Computed values

Within r2SCAN+D3(BJ), ZnTeSe2 [C2/m] is found to have a DOS near EF (about ±0.2 eV) of 0.100 states/eV per atom. Within r2SCAN+D3(BJ), Nb2O5 (niobium oxide) [P-1] (at 16 GPa) is found to have a reciprocal of the direction-averaged inverse hole effective mass of 1.077 m₀. Within rVV10, C11H15AuCl2N2O2 [P1] (remark: doubtful: the cell isn't fully relaxed) is found to have an atomic volume of 10 Å^3/atom. As measured, it has a volume of 10.55 Å³/atom (296 K, diffraction). Within PBEsol, the Mg-Ru-Ag compound Mg4RuAg3 [P4/mmm] is found to have a DOS near EF (about ±0.2 eV) of 0.571 states/eV per atom. Fe2Co2Cu5Au3 [Cm] (-0.5% biaxial strain in the (001) plane) was studied in PBEsol, where its calculated band-gap energy equals 0.0 eV. Within rMS-RPBEl, the Pd-Pt-Ni compound Pd3Pt2Ni3 [R3m] (spins ferromagnetic) is found to have a calculated band-gap energy of 0.0 eV. Within r²SCAN, HgBe6Te7 [I-4m2] is found to have an atomic volume of 24 Å^3/atom. Within PBEsol, the Co-Pd-Ni compound Co5Pd4Ni [P3m1] (+1% uniaxial strain along [1-100]) is found to have a maximum atom-resolved spin moment of 1.916 Bohr magnetons and a σ_uniaxial (tensile > 0) of 2.474 GPa.